Computed values

DFT-HSE06 run on orthorhombic CdPb2SSe2 (Imm2, no. 44) finished: computed widest gap near the Fermi level = 0.902 eV, computed gap between filled and empty levels = 0.902 eV
TASK run on trigonal Al3P2Sb (P3m1, no. 156), Si incorporated on the P sublattice (site 1 of 2), 1 of 18 replaced finished: computed widest gap near the Fermi level = 1.044 eV, computed gap between filled and empty levels = 0.000 eV
DFT-HSE06 run on Mg4SnSiO8 (C2/m), neutral Si interstitial, 28-atom cell finished: computed widest gap near the Fermi level = 1.821 eV, computed gap between filled and empty levels = 1.821 eV
DFT-HSE06 run on InAl5P4Sb2 (P1), As substituting for P (site 2 of 4), 1 in 12 finished: computed widest gap near the Fermi level = 1.244 eV, computed gap between filled and empty levels = 1.244 eV
DD-r2SCANH run on tetragonal ordered Zr0.5Ti0.5PtSi (P-4m2, no. 115), Ga incorporated on the Si sublattice (site 2 of 2), 1 of 8 replaced finished: computed widest gap near the Fermi level = 1.291 eV, computed gap between filled and empty levels = 0.000 eV
r2SCAN+D3(BJ)+SOC run on Na2BaMgP2O8 (P-3), Sb substituting for P, 25% Sb finished: computed widest gap near the Fermi level = 3.926 eV, computed gap between filled and empty levels = 3.926 eV
DFT-HSE06 run on rhombohedral Ni4CaO8 (R-3m, no. 166) finished: computed widest gap near the Fermi level = 1.490 eV, computed gap between filled and empty levels = 1.490 eV, largest spin moment on one atom = 1.696 μB
DFT (LDA) run on monoclinic ordered Cd0.25Zn0.75S0.25Te0.75 (Pm, no. 6), neutral missing S atom (next to 2 Cd and 2 Zn), 32-atom supercell finished: computed widest gap near the Fermi level = 0.801 eV, computed gap between filled and empty levels = 0.801 eV
DFT-HSE06 run on B20 RuGe (P213, no. 198), Cd incorporated on the Ru sublattice, 1 of 16 replaced finished: computed widest gap near the Fermi level = 0.443 eV, computed gap between filled and empty levels = 0.443 eV; vs measured: undoped RuGe (B20 cubic, P213): band gap 0.15 eV (ceramic, electrical resistivity)
HISS run on GeBi4Te7 (P-3m1), Ru substituting for Ge, 1 in 4 finished: computed widest gap near the Fermi level = 1.110 eV, computed gap between filled and empty levels = 1.110 eV; vs measured: undoped GeBi4Te7 (P-3m1): band gap 0.21 eV (electrical resistivity)
AM05 run on triclinic ordered Cd0.5Hg0.5Se0.75Te0.25 (P1, no. 1), Bi incorporated on the Hg sublattice (next to 2 Se and 2 Te), 1 of 8 replaced finished: computed widest gap near the Fermi level = 0.305 eV, computed gap between filled and empty levels = 0.000 eV
DFT-HSE06 run on monoclinic MoSmO4Cl (C2/m, no. 12) (remark: doubtful) finished: computed widest gap near the Fermi level = 3.229 eV
DFT-PBEsol run on orthorhombic cesium tetrabromogallate (CsGaBr4) (Pnma, no. 62), neutral missing Cs atom, 24-atom supercell finished: computed widest gap near the Fermi level = 3.201 eV, computed gap between filled and empty levels = 0.000 eV
HISS run on tetragonal ordered Sn0.25Ge0.25Si0.5O2 (P-4, no. 81), neutral missing O atom (next to 1 Si), 24-atom supercell finished: computed widest gap near the Fermi level = 5.987 eV, computed gap between filled and empty levels = 5.987 eV
DFT-r2SCAN run on Bi2Si3O9 (P63/m), Br substituting for O (next to 2 Si), 1 in 18 finished: computed widest gap near the Fermi level = 3.597 eV, computed gap between filled and empty levels = 0.000 eV
r2SCAN+rVV10 run on tetragonal strontium molybdate, Co incorporated on the Mo sublattice, 1 of 8 replaced finished: computed widest gap near the Fermi level = 1.183 eV, computed gap between filled and empty levels = 0.000 eV